DFT results

Task: estimate the PBE+D3(BJ) result for CuAu-ordered Ga2AsSb (P-4m2) (+1% biaxial strain in the (001) plane).
Answer: lowest zone-centre optic mode frequency (negative when imaginary) 56.10 cm⁻¹

Task: estimate the PBEsol result for PbCdSSe (R3m) (+1% biaxial strain in the (11-20) plane).
Answer: ΔE vs. the undeformed cell 1.264 meV per atom and average in-plane stress (tensile positive) 0.935 GPa

Task: estimate the SevenNet-l3i5 (machine-learned potential) result for LiCl (F-43m).
Answer: mean atomic volume 21 Å³/atom
When LiCl (Fm-3m) is measured, the volume is 17.00 Å³/atom (diffraction).

Task: estimate the SCAN result for MoAlGe (P3212).
Answer: electronic DOS in a window of about ±0.2 eV centered on the Fermi energy 0.552 states/eV per atom

Task: estimate the PBE result for N4 O3 Sc2 Si3 (P-421m).
Answer: ΔHf -1.9 eV per atom

Q: What does GFN1-xTB (tight binding) give for Si1 Sn1 (P63mc) (at p = 2 GPa)?
A: The mean atomic volume is 27 Å³/atom.

Q: What does PET-OMat-S (machine-learned potential) give for an atomically thin sheet of In1 S1 Sc1 Te2 (remark: without LO-TO splitting)?
A: The highest phonon wavenumber at q = 0 (without LO–TO splitting) is 266 cm⁻¹.

Task: estimate the PBEsol result for Ba1 O6 Pb1 Ti2 (P4mm) (remark: doubtful).
Answer: effective mass of electrons 0.65 m_0

Q: What does vdW-DF-cx give for Mg3 Pb5 S7 Se1 (R3m) (biaxial ε∥ = +1.6%, (0001) plane)?
A: The calculated band gap Eg is 0.3 eV.

Q: What does SevenNet-l3i5 (machine-learned potential) give for Ca2 Fe1 Nb1 O6 (P4/mmm)?
A: The lowest zone-centre optic mode frequency (negative when imaginary) is -138.5 cm⁻¹.

Q: What does LDA give for Nb2 O6 W1 (P42/mnm)?
A: The electronic DOS in a window of about ±0.4 eV centered on the Fermi energy is 0.446 states/eV per atom.

Q: What does PBE give for Bi3 Li1 Na2 S6 (P2/m)?
A: The cell length a is 6.856 Å, the lattice constant b is 4.064 Å, the lattice constant c is 9.822 Å, the density is 5.297 g/cc, the average nearest-neighbour interatomic distance is 2.739 Å and the angle between the a and c axes of the conventional cell is 92.17 deg.